According to r²SCAN, MnCoAs (space group P6$_3$/mmc) has a theoretical density of 7.83 g/cm³, an energy relative to competing phases of 191 meV/atom, an atomisation energy per atom of 3.75 eV per atom and a DOS(E$_F$) of 0.45 per eV per atom.
In experiments on Ni3Bi2S2 (C2/m), the volume is 18.28 Å³/atom (diffraction). At the r²SCAN level, Ni$_3$Bi$_2$S$_2$ (space group Pmma) shows an average volume per atom of 18.6 Å3/atom.
At the r²SCAN level, neodymium orthoborate (NdBO$_3$) (space group R$\bar{3}$c) (remark: 4f levels left out) shows a computed min. direct gap of 5.25 eV.
According to r²SCAN, KCuZnTe$_2$ (space group Cccm) has a net spin moment of 0.00 μ_B/atom.
According to r²SCAN, tetragonal BaCoS$_2$ has a theoretical density of 4.81 g/cm³ and an atomisation energy per atom of 4.56 eV per atom.
At the r²SCAN level, CeYNi$_4$ (space group F$\bar{4}$3m) (spin-paired calculation) shows a shear modulus of 50 GPa and an elastic modulus of 134 GPa.
According to r2SCAN+rVV10, SrMn$_2$As$_2$ (space group P$\bar{3}$m1) has a formation energy per atom of -0.92 eV per atom.
According to HSE, Cr$_2$UWO$_8$ (space group P2) has a computed min. direct gap of 0.90 eV.
In the lab, ThNiSn (F-43m) shows a volume of 23.35 Å³/atom (diffraction). At the r²SCAN level, ThNiSn (space group P6$_3$mc) shows an average volume per atom of 22.8 Å3/atom.
According to r²SCAN, Zr3Ti2Sn3C (space group P63/mcm) has a formation energy per atom of -0.74 eV per atom.
At the r²SCAN level, Co$_6$Ga$_5$Ge$_2$ (space group R$\bar{3}$m) shows a net spin moment of 0.00 μ_B/atom.
At the r²SCAN level, RbClO4 (space group P21/m) shows a net spin moment of 0.00 μ_B/atom.